Computed values

C24H16Cl2CuN2O4 (P-1) by r²SCAN+rVV10 → atomic volume 11 Å3/atom
Cs2NpBr4Cl2 (C2/m, #12) by r²SCAN+U → atomic volume 37 Å3/atom
C22H8F14N2O4 (P-1, #2) by r²SCAN+rVV10 → atomic volume 10 Å3/atom
FePdPt6 (P4/mmm, #123) by r²SCAN → atomic volume 15 Å3/atom
KNa2TlCl6 (R3) by r²SCAN+rVV10 → atomic volume 27 Å3/atom
Rb2NiCl7 (C2/c, #15) by r²SCAN+U+rVV10 → atomic volume 28 Å3/atom
TiMn2Pt8 (C2/m, #12) by r²SCAN → atomic volume 15 Å3/atom
Zr4CoCuP2 (Pm, #6) by r²SCAN → atomic volume 17 Å3/atom
C22H22O4 (P-1, #2) by r²SCAN+rVV10 → atomic volume 9 Å3/atom [experimental value: volume = 9.62 Å³/atom (296 K, diffraction)]
La2Sn3Bi3 (Pmmm) by r²SCAN+rVV10 → atomic volume 29 Å3/atom
Pd2GaTe (P2_1/c, #14) by r²SCAN → atomic volume 19 Å3/atom
NdMgGa (P-62m, #189) by r²SCAN → atomic volume 24 Å3/atom [experimental value: volume = 24.05 Å³/atom (diffraction)]